Computed values

Formula & Space group & Case & Method & Remark & Result & experimental value \\
\hline
WBiI & P-6m2 & at 2 GPa & rev-vdW-DF2 & - & change in volume -3.761 % & - \\
trigonal tellurium & - & - & LDA & without LO-TO splitting & top optical phonon 124 cm⁻¹ & highest zone-centre phonon = 144 cm⁻¹ (crystalline tellurium (helical chains), Raman spectroscopy) \\
ordered WSe1.75Te0.25 & Cm, No. 8 & - & HSE06@PBE & - & calculated smallest direct gap 1.528 eV & - \\
Ge5S4Se & I4/mmm & - & LDA & - & volume 19.1 Å³ per atom & - \\
TaPtAl2 & Pmc21, No. 26 & - & GGA-PBEsol & - & longest distance from Ta to its first shell of neighbours 2.937 Å & - \\
CuSrLaTeO6 & F-43m, No. 216 & - & r²SCAN & - & volume 12.9 Å³ per atom & - \\
Mn2PCl & P4mm, No. 99 & - & r²SCAN & doubtful: it includes the strain energy of another functional's geometry & energy of formation -0.54 eV per atom & - \\
PdAl2 & Fm-3m, No. 225 & - & PET-MAD-S 1.6 (machine-learned potential) & without LO-TO splitting & top optical phonon 273 cm⁻¹ & - \\
Cr2OTeCl2 & Pmm2 & - & LDA+U & - & density of states within about 0.2 eV of the Fermi level 0.341 states/eV per atom; spin polarisation near the Fermi level 86.80 %; largest spin moment on one atom 3.572 μB & - \\
BO2N & Pmm2 & - & LDA & doubtful: it relaxed to a cell whose proportions differ from the given one's by over 8% & volume 8.3 Å³ per atom & - \\
Cu5AuSn2 & Amm2 & - & GGA-PBEsol & - & energy of formation -0.03 eV per atom & - \\
GdLaPd4 & F-43m & - & GGA-PBEsol & - & largest spin moment on one atom 6.766 μB & - \\
GaB2N2Sb & P3m1, No. 156 & - & LDA & - & volume 11.5 Å³ per atom & - \\
GeSi7C8 & Cm & - & r²SCAN & - & volume 10.5 Å³ per atom & - \\
ordered Ge0.875Sn0.125 & P3m1, No. 156 & - & GGA-PBE & without LO-TO splitting & top optical phonon 264 cm⁻¹ & Ge0.875Sn0.125 (alloy, diamond cubic, biaxially strained, Fd-3m): highest zone-centre phonon = 291.1 cm⁻¹ (film, 300 K, Raman spectroscopy) \\
LaBiAl2O6 & P-3m1 & - & GW (G0W0@PBE) & - & calculated smallest direct gap 3.702 eV & - \\